Computed values

perovskite CdSnO3 was studied in HSE, where its computed VBM–CBM gap equals 2.64 eV. As measured, it has an optical gap of 3.0 eV (at an unstated temperature).
trigonal TlV6S8 (P-3) (no spin) was studied in r²SCAN, where its computed VBM–CBM gap equals 0.00 eV. In the lab, TlV6S8 (phase not stated) shows a band gap of 0 eV (a metal, no gap).
Within r²SCAN, tetragonal Y3BiO4Br4 (P4mm) is found to have a computed VBM–CBM gap of 3.87 eV.
Within HSE, brucite Mg(OH)2 (P-3m1) is found to have a computed VBM–CBM gap of 6.45 eV.